In experiments on TiCo2 (Fd-3m), the volume is 12.55 Å³/atom (diffraction). We ran SevenNet-0 (machine-learned potential) on C15 TiCo2 (space group No. 227) and found that its volume is 12.3 Å³/atom. Experimentally, TiN (Fm-3m) has a volume of 9.51 Å³/atom (diffraction). We ran PET-OMAD-S (machine-learned potential) on rocksalt TiN (space group No. 225) and found that its volume is 9.3 Å³/atom.